Calculated properties

[DFT-LDA] Au1 In1 Pd2 [P4/mmm]: lowest zone-centre optic mode frequency (negative when imaginary) = 101.5 1/cm
[r2SCAN meta-GGA] Cu2 Sc1 Si2 [I4/mmm]: a = 3.801 angstrom, unit cell dimension c = 10.03 angstrom, volumetric mass density = 5.232 g cm⁻³, average nearest-neighbour interatomic distance = 2.431 angstrom
[r2SCAN+rVV10] CuPSe [Pmn21]: average DOS within approximately ±0.2 eV of the Fermi level = 0.398 states/eV per atom
[HSE06 hybrid DFT] tetragonal iron hemiboride [I4/mcm], at 8 GPa: volume = 9.1 Å³/atom; vs measured: Fe2B (I4/mcm) at ambient pressure: volume = 9.24 Å³/atom (diffraction)
[r2SCAN0] As1 B4 N1 P2 [R3m]: theoretical smallest valence-to-conduction band gap at the same k-point = 1.679 eV
[r2SCAN meta-GGA] Cu5 Ge1 [R32], +2.4% biaxial strain in the (0001) plane, other dimensions held: average nearest-neighbour interatomic distance = 2.584 angstrom, minimum first-shell distance around Ge = 2.590 angstrom, distance from Ge to its farthest first-shell neighbor = 2.634 angstrom
[TM] Hg1 S2 Sn1 [C2]: theoretical band gap = 0.00 eV
[optPBE-vdW] Ta2O5 [Cmmm], at 3 GPa: volume = 14.0 Å³/atom; vs measured: Ta2O5 (Pmmm) at ambient pressure: volume = 12.73 Å³/atom (diffraction)
[r2SCAN meta-GGA] La1 Pt2 Ti1 Zn1 [I-4m2], +0.75% biaxial strain in the (100) plane (remark: without LO-TO splitting): top zone-centre optical mode = 224 1/cm
[r2SCAN+rVV10] N [P63/mmc], +4.5% uniaxial strain along [11-20], other dimensions held: theoretical band gap = 7.26 eV; vs measured: N2 (Pa-3): optical gap = 8.5 eV (film, 6 K, VUV absorption)
[DFT (PBEsol)] Ca2SF2 [I4/mmm]: static dielectric constant ε_0 = 17.3
[HSE06 hybrid DFT] Cu3 Ge1 Sr2 [R-3m]: volume = 20.6 Å³/atom
[DFT (PBEsol)] H6 Pd1 Rb2 [Fm-3m], at 3 GPa (remark: without LO-TO splitting): top zone-centre optical mode = 1975 1/cm
[DFT (PBEsol)] Cs1 Li2 Rb1 S4 Zn2 [C2]: heat of formation = -1.13 eV per atom
[HSE06+D3(BJ)] Ge1 I4 Si3 Te4 [P1], -0.75% biaxial strain in the (010) plane: volume = 33.0 Å³/atom
[r2SCAN meta-GGA] Au1 C4 Cs3 N4 [R3c]: conduction-band effective mass = 2.02 m₀
[DD-r2SCANH] Br1 Cl5 Cs2 Po1 [I4mm], +1% biaxial strain in the (100) plane: theoretical band gap = 5.21 eV
[r2SCAN meta-GGA] As1 Li2 Mg2 P1 [P-4m2], 2 + 2 superlattice: volume = 18.6 Å³/atom
[r2SCAN+rVV10] NbMoN [P4/nmm], -2% biaxial strain in the (001) plane: volume = 12.0 Å³/atom
[DFT-LDA] BaNi3 [R-3m]: heat of formation = -0.03 eV per atom
[HSE06 hybrid DFT] RbN3 (rubidium azide) [P4/mmm]: volume = 20.2 Å³/atom
[r2SCAN meta-GGA] Ga1 In3 P1 Sb3 [Pm]: minimum first-shell distance around P = 2.451 angstrom, distance from P to its farthest first-shell neighbor = 2.666 angstrom
[r2SCAN meta-GGA] Mg2Cd2Zn2TeSe5 [Pm]: Te–neighbour distance averaged over the 4 closest atoms = 2.690 angstrom, Se–neighbour distance averaged over the 4 closest atoms = 2.584 angstrom
[DFT (PBEsol)] In2Ga2AlN5 [Imm2]: lowest zone-centre optic mode frequency (negative when imaginary) = 89.97 1/cm
[DFT (PBEsol)] Cd1 Hg2 Mg3 Te6 [C2/m] (remark: without LO-TO splitting): top zone-centre optical mode = 230 1/cm
[r2SCAN meta-GGA] In4Al3N2Sb5 [R3m]: volume = 26.7 Å³/atom
[DFT-LDA] Fe [Fm-3m] (remark: doubtful): theoretical band gap = 0.00 eV; vs measured: Fe (phase not stated): band gap = 0 eV (a metal, no gap)
[B3LYP] ordered Al0.5Ga1.5Se3 [P1]: theoretical band gap = 2.19 eV
[AM05] MgNiO2 [Pmmm]: magnetic moment = 0.00 Bohr magnetons per atom
[r2SCAN meta-GGA] SrMgSb [I4/mmm], at 4 GPa: relative volume change = -7.952 %
[BEEF-vdW] Cl4 In3 O4 V1 [Fmm2]: volume = 20.3 Å³/atom
[r2SCAN meta-GGA] Ba1 Ga2 Pt2 Sn4 Sr1 [Amm2]: volumetric mass density = 8.261 g cm⁻³, average nearest-neighbour interatomic distance = 2.754 angstrom, a = 6.732 angstrom, lattice parameter b = 6.704 angstrom, unit cell dimension c = 10.95 angstrom, Ba–neighbour distance averaged over the 17 closest atoms = 3.630 angstrom